Calculated properties

Formula, Space group, System, Method, Result, experiment
elpasolite cesium sodium lanthanum chloride, Fm-3m, -, r2SCAN, theoretical band gap 5.32 eV, -
CuTcO4, R3, -, r2SCAN, net magnetization 0.00 μB per atom, -
sodium iron trifluoride (NaFeF3), P-1, -, r²SCAN+U, volume 12.9 Å³/atom, "NaFeF3 (Cmcm): volume = 11.95 Å³/atom (300 K, diffraction)"
diamminenickel(II) chloride (Ni(NH3)2Cl2), Cm, transition: Néel, r²SCAN+rVV10 fit to orders, Néel temperature in the mean-field approximation from a fit to the energies of magnetic configurations 381 K; θCW (fit to energies of magnetic configurations) -388 K; magnon bandwidth from energy mapping 99 meV; spin-wave speed c from a spin model fitted to the energies of magnetic orderings 64.1 km s⁻¹, -
Mn2RhTiO6, P1, -, r²SCAN+U, maximum atomic magnetic moment μ_max 4.01 μ_B; net magnetization 0.00 T; energy of the lowest non-ferromagnetic order relative to the ferromagnetic state -4 meV per magnetic atom, -
(PBr4)(IBr2), P-421m, -, r²SCAN+D4, volume 37.9 Å³/atom, "(PBr4)(IBr2) (Pnma): volume = 33.32 Å³/atom (200 K, diffraction)"
B5PS4, P3m1, -, HSE06, ΔEf -0.44 eV atom⁻¹, -
TlPaF6, R-3m, -, DD-r²SCANH with spin-orbit coupling, "bandgap difference (lowest direct − fundamental, DD-r2SCANH) 0.07 eV", -